Calculated properties

We ran r²SCAN+rVV10 on Ruddlesden-Popper Sr2ZrO4 (I4/mmm) and found that its density is 5.11 g/cc, its decomposition energy (negative if stable) is 39 meV per atom and its E_coh is 6.48 eV/atom.
When ZrTaSe4 (No. 10) is calculated with r²SCAN+rVV10, the density is 6.88 g/cc, the decomposition energy (negative if stable) is 38 meV per atom, the E_coh is 5.40 eV/atom and the total DOS at the Fermi energy is 0.35 per eV per atom.
We ran the RPA on formation and cohesion (on r²SCAN's orbitals) on As2S5 (diarsenic pentasulfide) (No. 43) (remark: from grey As) and found that its ACFDT-RPA formation energy is -0.07 eV/atom. Experiment gives As2S5 (phase not stated) a formation enthalpy of -35 kcal/mol, or -0.217 eV/atom (298 K).
We ran r²SCAN+rVV10 on ZnBeTe2 (No. 115) and found that its mass of tellurium liberated in step 1 relative to initial sample mass is 38.7 %.
When Sr6ScAl(BO3)6 (R-3) is calculated with DFT-r2SCAN, the atomic volume is 12 Å3/atom.
When rhombohedral cadmium metatitanate is calculated with DFT-r2SCAN, the G is 57 GPa and the E-modulus is 153 GPa. Experiment gives CdTiO3 (perovskite, Pnma) a shear modulus of 98 GPa (isotropic aggregate).
We ran r²SCAN+U on CoFe3(PO4)4 (No. 6) and found that its largest site-resolved magnetic moment is 3.98 Bohr magnetons, its saturation magnetisation μ_0M_s is 0.04 T and its FM stabilisation energy against the most favourable competing order is -51 meV per magnetic atom.
We ran DFT-r2SCAN on the (11-28) surface of Eu2ZnGe3 (P63/mmc) and found that its specific surface energy is 0.8 J/m^2.
We ran DFT-HSE06 on pyrochlore yttrium dititanate (No. 227) and found that its calculated band gap E_g is 4.5 eV.
When hausmannite (manganomanganic oxide) is calculated with G0W0 from HSE06, the smallest direct QP gap between same-spin bands from one-shot GW on HSE06 is 3.39 eV, the CBM exchange splitting (G0W0, HSE06 starting point) is 0.00 eV, the G0W0 quasiparticle band gap with an HSE06 starting point is 3.36 eV and the valence band edge spin splitting (HSE06+G0W0) is 0.00 eV.
We ran DFT-r2SCAN on Sr2Nb5O9 (No. 123) and found that its atomic volume is 13 Å3/atom. Measurements on it find a volume of 12.91 Å³/atom (293 K, diffraction).
We ran r²SCAN, harmonic on Th4CS3 (No. 65) and found that its r2SCAN-calculated lowest optical vibrational frequency at Γ (minus sign for imaginary modes) is 79 1/cm, its frequency of the top phonon branch at Γ at the r2SCAN level, ignoring LO-TO splitting is 355 1/cm, its lowest phonon frequency at cell-doubling wave vectors from r2SCAN (negative values denote imaginary modes) is 48 1/cm, its r²SCAN minimum phonon frequency (negative if imaginary, otherwise set to 0) is 0 1/cm, its max. phonon freq. (r2SCAN) is 356 1/cm and its avg. phonon freq. (DFT, r2SCAN) is 190 1/cm.
We ran DFT-r2SCAN on Fe2Co3Ga(11-21) surface (No. 164) and found that its specific surface energy is 2.6 J/m^2.
We ran DFT-r2SCAN on NbB3 (No. 15) and found that its density is 6.01 g/cc, its decomposition energy (negative if stable) is 95 meV per atom, its E_coh is 6.74 eV/atom and its total DOS at the Fermi energy is 0.22 per eV per atom.
When ZrTaN(110) surface (No. 129) is calculated with DFT-r2SCAN, the work function φ is 3.8 eV.
We ran r²SCAN+rVV10 on MgSb2Te4 (No. 166) and found that its atomic volume is 31 Å3/atom.